Within r2SCAN, Fe$_3$Sn in Pm-3m, no. 221 is found to have a net magnetization of 1.98 μB/atom. Experiment gives Fe3Sn (P63/mmc) a net moment of 1.7 μB/atom (at 2 K, by SQUID magnetometry, on a single crystal). jervisite (NaO$_6$ScSi$_2$) was studied in HSE06, where its calculated E$_g$ equals 7.07 eV. Ca$_6$H$_{26}$Mg$_7$ in C2/m, no. 12 was studied in derived from the RPA on formation and cohesion (on r2SCAN's orbitals), where its random-phase approximation (RPA) formation energy E$_f$ normalized per H atom equals -0.623 eV. The (100) surface of Sc3CdN in Pm-3m was studied in r2SCAN, where its E$_{surf}$ equals 1.50 J/m². Within the RPA on the volume (on r2SCAN's orbitals), Mg2InPN4 in Pmn21 is found to have a V$_0$ (RPA) of 11.90 Å3/atom. Within r2SCAN+U, NiO$_4$Os in Cmmm, no. 65 is found to have a V/N of 10.5 Å3/atom. Within r2SCAN+rVV10, Cl$_6$Li$_2$Sn in P-31m, no. 162 is found to have a density ρ of 3.03 g/cc, a decomposition energy ΔE$_d$ (compound minus competing phases) of 60 meV/atom and a cohesive energy of 3.21 eV/atom. Within r2SCAN, CoGaZn in P4/nmm, no. 129 is found to have a shear modulus μ of 48 GPa and an elastic modulus (E) of 130 GPa. layered LiNbO$_2$ was studied in G0W0 with spin-orbit coupling, where its calculated E$_g$ equals 2.38 eV. GdO$_{16}$V$_4$Y$_3$ in C222, no. 21 was studied in r2SCAN+U (remark: the magnetic order is undecided), where its max. atomic moment equals 6.88 μ_B, its μ$_{0M}$ equals 0.25 T and its energetic preference for ferromagnetism over the lowest-lying alternative ordering equals 0.0 meV per magnetic atom. HfVSi in P4/nmm was studied in r2SCAN, where its net magnetization equals 0.00 μB/atom. Within r2SCAN, Be$_2$H$_8$Rb$_2$Sr in R-3m, no. 166 is found to have an average energy required to remove all H$_2$ of 1.39 eV per molecule and a total releasable H$_2$ content by weight of 2.83 %. NiRh$_2$S$_4$ in C2/m, no. 12 was studied in r2SCAN, where its formation energy from the elements equals -0.52 eV/atom. Within the RPA on the spins' coupling (on r2SCAN+U's orbitals), MnNa$_2$O$_3$ in C2/m, no. 12 is found to have an energy of antiparallel relative to parallel spins in the random phase approximation of -29 meV per magnetic atom. Within r2SCAN, Zn4TcZr5 in P4/mmm is found to have a formation energy from the elements of -0.37 eV/atom. The (110) facet of half-Heusler GaLiSi was studied in r2SCAN, where its workfunction equals 3.73 eV. Ni4ThDy in F-43m was studied in r2SCAN, where its shear modulus μ equals 49 GPa and its elastic modulus (E) equals 130 GPa. Within diffusion Monte Carlo on cohesion (with LDA's fixed nodes, against r2SCAN), Be$_3$O$_4$Sr in P-62c, no. 190 is found to have a diffusion Monte Carlo correction to the cohesive energy of -0.11 eV/atom. Within r2SCAN, Ca3Sn in Pm-3m is found to have a shear modulus μ of 31 GPa and an elastic modulus (E) of 70 GPa. Within r2SCAN+U, Ba2CoReO6 in Fm-3m is found to have a net magnetization of 0.20 μB/atom. Sc2Mo in P4/nmm was studied in PBEsol, where its V/N equals 20.4 Å3/atom. ThNi2Al in Pmma was studied in r2SCAN, where its formation energy from the elements equals -0.52 eV/atom. Within r2SCAN+rVV10, Pd2PbBi in Cm is found to have a formation energy from the elements of -0.29 eV/atom. GaO$_3$Si in P-31m, no. 162 was studied in AFQMC on the volume (with the RPA's size correction), where its AFQMC bulk modulus equals 156.6 GPa, its AFQMC atomic volume equals 11.42 Å3/atom and its relative AFQMC correction to the equilibrium volume equals 0.0 %. Within G0W0 with spin-orbit coupling, Br$_3$OP in Pnma, no. 62 is found to have a calculated E$_g$ of 6.23 eV. Within r2SCAN, rhombohedral NaNbO$_3$ in R3c, no. 161 is found to have a net magnetization of 0.00 μB/atom. Within r2SCAN+rVV10, orthorhombic N$_2$SnZn in Pna2$_1$, no. 33 is found to have a shear modulus μ of 69 GPa and an elastic modulus (E) of 181 GPa. Within a learned potential, quasi-harmonic to first order, on a structure that the potential relaxed and DFT didn't, MgO$_3$Sn in R3c, no. 161 is found to have an α$_c$ (300 K, MLIP) of 6.1 ppm/°C. Within r2SCAN, Be$_2$SeTe in P-4m2, no. 115 is found to have a net magnetization of 0.00 μB/atom. Nb$_5$Se$_2$ in I4/mmm, no. 139 was studied in optB86b-vdW, where its formation energy from the elements equals -0.45 eV/atom. Within r2SCAN, VMn2NiP2 in Pmc21 is found to have a shear modulus μ of 90 GPa and an elastic modulus (E) of 215 GPa. Within r2SCAN, the (010) facet of AlFe$_5$Si$_4$ in P2$_1$2$_1$2$_1$, no. 19 is found to have an E$_{surf}$ of 2.02 J/m².